First-principles data

We ran GGA-PBEsol on orthorhombic AlIn3P2AsSb (Pmm2) and found that its enthalpy of formation is -0.19 eV atom⁻¹.

We ran GGA-PBE on the (100) surface of orthorhombic FeNiB2 (Pmn21) (4.6 Å thin film) (remark: doubtful: it includes the strain energy of another functional's geometry) and found that its surface energy γ is 2.96 J/m^2.

When the neutral zirconium vacancy (next to 6 N) in monoclinic HfZr4CN4 (C2/m) (30-atom supercell, elemental reference states) is calculated with GGA-PBE (remark: doubtful: it includes the strain energy of another functional's geometry), the defect formation energy is 2.80 eV.

We ran PBEsol+D3(BJ) on the (11-20) surface of rhombohedral K4SeTe (R-3m) (11.1 Å thin film) and found that its computed minimum vertical band gap is 1.883 eV.

We ran r²SCAN on a neutral silver-on-gold antisite (next to 6 Ag and 6 Au) in monoclinic Au3Ag3In2 (P2) (32-atom supercell, elemental reference states) and found that its defect formation energy is -0.03 eV.

We ran PBE0@PBE on the (010) surface of orthorhombic Cd2HgSTe2 (Imm2) (6.7 Å thin film) and found that its computed minimum vertical band gap is 2.403 eV.

When the neutral fluorine vacancy in cubic strontium fluoride (24-atom supercell) is calculated with DFT-LDA, the mean outward relaxation of the nearest neighbours around the defect is 0.021 Å and the maximum change in position of a host atom is 0.021 Å.

We ran GGA-PBEsol on the (11-20) surface of PtCoO2 delafossite (8.4 Å thin film) and found that its electronic density of states near the Fermi level (within about 0.2 eV) is 0.485 states/eV per atom.

We ran r²SCAN+D3(BJ) on the (100) surface of orthorhombic GaAl2AsSb2 (Imm2) (8.5 Å thin film) and found that its computed E_gap is 1.08 eV.

We ran optB88-vdW on C15 HfW2 (Fd-3m) and found that its electronic density of states near the Fermi level (within about 0.4 eV) is 0.464 states/eV per atom.

When the (11-20) surface of rhombohedral NiAgAl2 (R-3m) (7.0 Å thin film) is calculated with GGA-PBE, the work function Φ is 4.41 eV.

We ran optB88-vdW on triclinic Ga5N2SbAs2 (P1) (remark: doubtful) and found that its electronic density of states near the Fermi level (within about 0.4 eV) is 0.014 states/eV per atom.

We ran DFT-LDA on a neutral tin-on-titanium antisite in trigonal TiSnSe4 (P-3m1) (24-atom supercell, elemental reference states) and found that its defect formation energy is 2.79 eV.

When the (100) surface of monoclinic Sc4AlN5 (C2/m) (9.1 Å thin film) is calculated with GGA-PBE, the work function Φ is 3.36 eV.

We ran RPBE on the (010) surface of monoclinic Sc2TiSiO7 (Cm) (13.2 Å thin film) and found that its VBM depth below vacuum is 5.97 eV.

When an antimony-on-silicon substitution in tetragonal PbSiGe2 (P-4m2) (1 of 8 replaced) is calculated with SevenNet-l3i5 (machine-learned potential), the substitution energy E_sub is 0.27 eV.

When a (111) thin film of LiCd (ca. 8 Å thick) is calculated with GGA-PBE, the electronic density of states near the Fermi level (within about 0.2 eV) is 0.426 states/eV per atom.

We ran GGA-PBEsol on monoclinic MgSiO3 (magnesium metasilicate) (C2/m) and found that its orientationally averaged effective hole mass (harmonic average) is 2.485 m_0 and its maximum phonon frequency at Γ (simulation cell) is 1026 cm⁻¹.

We ran PET-OMat-S (machine-learned potential) on monoclinic PtPd2NiSiGe3 (Pm) and found that its enthalpy of formation is -0.43 eV atom⁻¹.

We ran GGA-PBE on rhombohedral Al8P4SbAs3 (R3m) (remark: doubtful: it includes the strain energy of another functional's geometry) and found that its enthalpy of formation is -0.48 eV atom⁻¹.

When an atomically thin sheet of rhombohedral bismuth selenide (3 monolayers) is calculated with LDA (VWN), the computed minimum vertical band gap is 0.319 eV. Experimentally, Bi2Se3 (tetradymite-type layered, R-3m) has an optical gap of 0.58 eV (few layers, film, 4 layers, optical absorption).

When Ag2Ti2SiGe (Pmn21) is calculated with GGA-PBEsol, the electronic density of states near the Fermi level (within about 0.4 eV) is 0.729 states/eV per atom.

We ran PBE+D3(BJ) on the (110) surface of B1 lutetium monosulfide (9.4 Å thin film) and found that its electronic density of states near the Fermi level (within about 0.2 eV) is 0.708 states/eV per atom.

We ran RPBE on rhombohedral MgZn3Sn2Si2O12 (R3) (remark: doubtful) and found that its orientationally averaged effective hole mass (harmonic average) is 4.707 m_0.

We ran GGA-PBE on the (110) surface of orthorhombic HfSiTe4 (Cmc21) (11.4 Å thin film) and found that its mean NN distance is 2.688 Å, its extent of the slab's atomic coordinates along the surface normal is 11.26 Å and its separation of the closest pair of atoms is 2.504 Å.

We ran HSE03 on a hafnium-on-niobium substitution in hexagonal Ba4Nb2O9 (P63/m) (1 of 4 replaced) and found that its computed largest eigenvalue gap in the neighborhood of the Fermi level is 4.635 eV, its computed energy gap between occupied and unoccupied states is 0.047 eV, its total spin magnetic moment of the cell is 1 μB and its largest atomic spin magnetic moment is 0.160 μB.

We ran HSE06@PBE on a (110) film of GaP (about 12 Å thick, with Sb for the outermost P) and found that its computed E_gap is 0.80 eV.

When an atomically thin sheet of NbSSe is calculated with GGA-PBEsol, the a-axis lattice constant is 3.358 Å, the lattice constant b is 5.835 Å, the mean NN distance is 2.495 Å, the thickness between the outermost atoms is 3.329 Å and the average distance between Se and its 3 nearest neighbours is 2.595 Å.

We ran GGA-PBEsol on the (0001) surface of WMo2 (P-3m1) (8.2 Å film) and found that its work function Φ is 4.19 eV.

We ran r²SCAN on the (110) surface of RbNaF2 (P4/mmm) (7.9 Å film) and found that its VBM depth below vacuum is 5.76 eV.

When In2GaAl3P3As3 (Cm) is calculated with GGA-PBEsol, the atomic volume is 23.1 Å³ per atom.

We ran WC on orthorhombic Ag3Sn and found that its electronic density of states near the Fermi level (within about 0.2 eV) is 0.258 states/eV per atom.